Simulation summary

At the PBE level, Zr2TiN3 (Immm) (remark: doubtful: it includes the strain energy of another functional's geometry) shows a ΔE_f of -1.9 eV/atom.
At the MACE-MPA-0 (machine-learned potential) level, CoNiB (Ima2) (remark: without LO-TO splitting) shows a highest-frequency Γ mode without LO–TO splitting of 487 1/cm.
At the PBEsol level, Ni3Cu3Sn2 (Pmm2) (under uniaxial strain of +0.5% in the [001] direction) shows a volume per atom of 13 A^3/atom.
At the LDA level, TiC (titanium(IV) carbide) (Fm-3m) (same cell size and shape as VC) shows a Poisson's ratio ν_H in the Hill approximation of 0.256, a longitudinal wave velocity of the polycrystalline aggregate of 11.80 km s⁻¹, a polycrystalline shear wave velocity of 6.760 km s⁻¹ and a Θ_D (elastic) of 1093 K. Measurements on unstrained TiC (Fm-3m) find a Poisson's ratio of 0.184, a longitudinal speed of sound of 10.12 km/s (ceramic, ultrasonic pulse-echo), a transverse speed of sound of 6.1 km/s (ceramic, 96% dense, pulse-echo ultrasonic) and a Debye temperature of 940 K (from elastic constants, per gram-atom basis, average or preferred value).
At the PBE level, rutile-type iridium(IV) oxide (under uniaxial strain of -2.4% in the [100] direction) shows a lattice parameter c of 3.195 Å, a density of 11.38 g/cc, an average nearest-neighbor distance ⟨d_NN⟩ of 1.978 Å, a distance from oxygen to the closest atom in its first coordination shell of 1.978 Å, a longest O–X distance (X = first-shell neighbor) of 2.013 Å and a strain averaged over the two transverse directions of 0.988 %. In the lab, unstrained IrO2 (tetragonal, P42/mnm) shows a = 4.498, c = 3.154 Å and a density of 11.7 g/cm³ (298 K).
According to HSE06@PBE, YAlO3 (yttrium monoaluminate) (I4/mcm) has a theoretical band gap of 5.5 eV.
At the PET-OMat-S+D3(BJ) (machine-learned potential) level, CdI2-type nickel(IV) oxide shows a G_H of 53.59 GPa, a VRH-averaged elastic modulus E of 129.0 GPa and a relative energy E_rel (reference: R-3m structure) of -10.18 meV atom⁻¹.
At the MACE-MPA-0 (machine-learned potential) level, In2GaAlO6 (Cm) (remark: without LO-TO splitting) shows a highest-frequency Γ mode without LO–TO splitting of 676 1/cm.
According to B3PW91, InAlAsSb (Pm) (under uniaxial strain of +1.5% in the [100] direction) (remark: doubtful: the run may have ended in a false, metastable or unconverged electronic or spin state) has a theoretical lowest direct band-gap energy E_dir of 0.305 eV.
At the SCAN level, zinc blende Sn0.5Ge0.5 (remark: doubtful: it includes the strain energy of another functional's geometry) shows a relative energy E_rel (reference: Cm structure) of -45.21 meV atom⁻¹.
At the GFN1-xTB (tight binding) level, Si2CGe (P3m1) shows a volume per atom of 17 A^3/atom.
At the PBE+D3(BJ) level, 2H-tantalum disulphide shows a lattice parameter along the a axis of 3.300 Å, a lattice parameter c of 11.73 Å, a density of 7.357 g/cc, an average nearest-neighbor distance ⟨d_NN⟩ of 2.467 Å and a shortest Ta–X distance (X any atom) of 2.467 Å. In the lab, it shows a = 3.317, c = 12.11 Å (powder XRD) and a density of 6.86 g/cm³ (hexagonal).
According to r2SCAN, W2Ta3 (Fmmm) (under uniaxial strain of -3% in the [100] direction) has a lattice parameter along the a axis of 3.128 Å, a lattice parameter b of 4.675 Å, a lattice parameter c of 23.15 Å, a density of 17.86 g/cc, an average nearest-neighbor distance ⟨d_NN⟩ of 2.741 Å and a distance from tungsten to the closest atom in its first coordination shell of 2.679 Å.
According to revTPSS, Ca3Al (Fm-3m) has a volume per atom of 31 A^3/atom.
According to PBEsol, ordered In0.5Ga0.5N (R-3m) has a volume per atom of 11 A^3/atom.
At the PBEsol level, RuCu2 (Fm-3m) shows a lattice parameter along the a axis of 5.651 Å, a density of 8.398 g/cc and an average nearest-neighbor distance ⟨d_NN⟩ of 2.447 Å.
According to PBEsol, B2 PdCu (Pm-3m) (under 12 GPa pressure) has an average v_F of 3.772 10⁵ m/s, an orientationally averaged unscreened plasma frequency of 6.233 eV and a ρ × λ (directional average) of 8.104 10⁻¹⁶ Ω m².
According to PBEsol, Al7N2P3As2 (Cm) has a lattice parameter along the a axis of 12.16 Å, a lattice parameter b of 3.690 Å, a lattice parameter c of 10.92 Å, a density of 3.123 g/cc, an average nearest-neighbor distance ⟨d_NN⟩ of 2.172 Å and a conventional-cell β of 94.06 deg.
At the PBE level, ZnSiN2 (zinc silicon nitride) (R3m) shows a lattice parameter along the a axis of 3.089 Å, a lattice parameter c of 15.67 Å, a density of 4.673 g/cc, an average nearest-neighbor distance ⟨d_NN⟩ of 1.793 Å, a distance from nitrogen to the closest atom in its first coordination shell of 1.663 Å and a longest N–X distance (X = first-shell neighbor) of 2.126 Å.
According to AM05, Zr2TiVSi4 (Pmm2) (under 3 GPa pressure) has a volume per atom of 15 A^3/atom.
According to WC, a sheet of CrSBr (chromium thiobromide) (+1.2% in-plane uniaxial strain perpendicular to the shortest lattice vector) has a magnetization M of 1.0 Bohr magnetons per atom.
According to PBE, TbCo2P2 (P4/nmm) has a lattice parameter along the a axis of 3.921 Å and a lattice parameter c of 9.068 Å.
At the PBE+D3(BJ) level, GeSSe (P3m1) shows a ΔE_f of -0.2 eV/atom.
At the PET-OMat-S (machine-learned potential) level, MoN (molybdenum mononitride) (P6_3/mmc) ((0001) biaxial strain, ε = -1.5%) shows a volume per atom of 10 A^3/atom. Measurements on unstrained MoN (P63mc) find a volume of 10.01 Å³/atom (diffraction).